DFT results

crystal; symmetry; case; theory; remark; calculated band gap [eV]; observed
C₈H₆BrN₃O₂; P1̄; at a pressure of 1 GPa; HSE06+D3(BJ); -; 3.69; -
C4 Hf2 Nb1 Sc1; P2/m; -; HSE06; -; 0.00; -
As1 C4 Hf1 Zr4; I4/mmm; -; HSE06; -; 0.00; -
As1 In4 N1 Sb2; P3m1; -; OFR2; -; 0.00; -
C₄H₈N₂O₃; P2₁; at a pressure of 1 GPa; vdW-DF3-opt1; -; 4.27; C4H8N2O3 (P21) at ambient pressure: optical gap 4.95 eV (powder, 300 K, optical absorption onset)
Fe1 Hf2 Mo3; R3̄m; same cell size and shape as Hf₂Mn₃Fe; PBEsol; -; 0.00; -
P1 Sb1 Te3; C2/m; same cell size and shape as SbAsTe₃; rev-vdW-DF2; doubtful: so small a gap may close between the k-points; 0.02; -
Na2AgBiS4; I-4; -; HSE06; -; 1.34; -
C2 Ca1 Co1 Cr1; I4̄m2; -; LDA; -; 0.00; -
Fe3 Ga1 Zn2; P4/mmm; -; PBEsol+DMFT; -; 0.00; -
Mg4 S7 Se1 Zn4; P3m1; -; Hartree-Fock; -; 9.73; -
O8 Pd3; R3̄; -; HSE06; -; 0.00; -
Al4 Ga2 P1 Sb5; P3m1; -; PBEsol; -; 0.00; -
Cu1 Fe4 Ta5; P4/mmm; -; HSE06; -; 0.00; -
Cr5Ni3; Cmmm; -; PBEsol; -; 0.00; -
Co1 Ir1 Mg1 Sn1; F4̄3m; same cell size and shape as MgRuIrSn; WC; -; 0.00; -
As3 B2 In1; P6₃/m; -; rVV10; -; 0.00; -
SnH2F2; C2/c; -; DD-r2SCANH; -; 8.24; -
Co2 Re1 Si1; Fm3̄m; -; PBEsol+SOC; -; 0.00; -
β-YSF; -; -; r2SCANh; -; 3.64; -
Cd1 Cu2 S3 Si1 Te1; Cm; -; PBEsol; -; 0.67; -
In9SnBi2; P4/mmm; +1% biaxial strain in the (001) plane; PBEsol; -; 0.00; -
Pt1 S4 Ti1; P3̄m1; -; HSE06+D3(BJ); -; 0.75; -
C1 N1 Na1 O1; R3m; (0001) biaxial strain, ε = -2.4%; GW (G0W0@PBE); -; 7.67; -